hexagonal vanadium molybdenum chromium nitride (V2MoCrN4) (space group P-6m2, hexagonal) by MACE-MPA-0 (machine-learned potential) -> average volume per atom 9.1 A^3/atom
tetragonal MnSr2Ge2OS6 (space group P-421m, tetragonal), FM state by HSE06 -> net magnetic moment μ 0.42 Bohr magnetons per atom
tetragonal AlB4N5 (space group I-4, tetragonal) by PET-MAD-S 1.6 (machine-learned potential) -> incompressibility 361 GPa
CaNb2S6 (space group C2/m), -3% uniaxial strain along [100] by N12-SX -> calculated minimum vertical band gap 1.930 eV
rhombohedral SbNiF6 (space group R-3, rhombohedral) by PBEsol -> net magnetic moment μ 0.15 Bohr magnetons per atom
rhombohedral lithium azide (space group R-3m, rhombohedral) by MACE-MPA-0 (machine-learned potential) (remark: without LO-TO splitting) -> highest-frequency Γ mode without LO–TO splitting 2245 cm⁻¹ [measured: LiN3 (C2/m): highest zone-centre phonon 2092 cm⁻¹ (infrared-active asymmetric azide stretch)]
tetragonal Ta-Mn-Ir compound TaMnIr6 (space group P4/mmm, tetragonal) by PBEsol -> net magnetic moment μ 0.33 Bohr magnetons per atom
In3Ga4P3Sb4 (space group R3m) by r²SCAN -> average volume per atom 27.6 A^3/atom
tetragonal barium lead tantalum oxide (BaPbTa2O6) (space group P4/mmm, tetragonal) by mBEEF -> average volume per atom 13.5 A^3/atom
Rh7Cd (space group Fm-3m) by LDA (remark: doubtful: it includes the strain energy of another functional's geometry) -> formation energy 0.07 eV atom⁻¹
cubic palladium silicide (PdSi2) (space group Fm-3m, cubic) by HSE03 -> calculated VBM–CBM gap 0.00 eV
β-niobium hemicarbide, -2% uniaxial strain parallel to [11-20] by LDA -> density of states within about 0.2 eV of the Fermi energy 0.455 states/eV per atom
tetragonal cadmium hafnium nitride (CdHfN2) (space group I41/amd, tetragonal) by RS-DDH -> energy at which optical absorption first reaches 10 per micrometre 3.376 eV, R(589 nm) 26.01 %, index of refraction n for 589 nm light 3.082, extinction coefficient k at 589 nm 0.000, index of refraction n for 193 nm light 2.179, extinction coefficient k at 193 nm 1.470
C12H12N2Te2 (space group P-1), at 8 GPa by rVV10 -> lowest optical phonon frequency at Γ (imaginary shown as negative) 62.13 cm⁻¹
trigonal Co-Cu compound Co2Cu7 (space group P-31m, trigonal) by MACE-MPA-0 (machine-learned potential) -> shear modulus (VRH average) 57.17 GPa, E_Hill 150.8 GPa, elastic tensor component C11 241.7 GPa, elastic tensor component C12 108.2 GPa, elastic tensor component C13 73.47 GPa, elastic tensor component C33 258.3 GPa
orthorhombic CClN (space group Imm2, orthorhombic) by HSE03 -> calculated minimum vertical band gap 6.817 eV, directionally averaged hole effective mass (harmonic mean) 1.512 m_0
triclinic C18H10Cl2O2S2 (space group P-1, triclinic), at a pressure of 1 GPa by r2SCAN+D3(BJ) -> average volume per atom 10.3 A^3/atom [measured: C18H10Cl2O2S2 (P-1) at ambient pressure: volume 11.20 Å³/atom (130 K, diffraction)]
rhombohedral Hf-Ta-Co compound Hf2TaCo9 (space group R-3m, rhombohedral), (0001) in-plane biaxial strain of +2.25% by PET-OMAD-S (machine-learned potential) -> average volume per atom 12.5 A^3/atom
monoclinic TiAg4GeSe2Te4 (space group Cm, monoclinic), with the lattice vectors of Ag4SiGeSe2Te4 by PBEsol -> calculated VBM–CBM gap 0.00 eV
trigonal Cd6K3Rb3AsP5 (space group P31m, trigonal) by PBEsol -> formation energy -0.33 eV atom⁻¹
α-PbO (space group P4/nmm), +4.5% shear strain between [100] and [001] by r2SCAN+rVV10 -> ⟨dNN⟩ 2.310 angstrom, smallest first-neighbour distance of oxygen 2.310 angstrom, largest O–ligand distance in the first coordination shell 2.320 angstrom
tetragonal Ti-Pt-Al compound Ti4PtAl5 (space group P4/mmm, tetragonal) by EAM (force field) (remark: doubtful: it relaxed to a cell whose proportions differ from the given one's by over 8%) -> incompressibility 86 GPa
triclinic lanthanum gallium iron oxide (La4Ga3FeO12) (space group P-1, triclinic) by HSE06 -> formation energy -2.78 eV atom⁻¹
monoclinic C3H9IPb (space group P21/m, monoclinic) by SG4 (remark: doubtful: it includes the strain energy of another functional's geometry) -> formation energy -0.06 eV atom⁻¹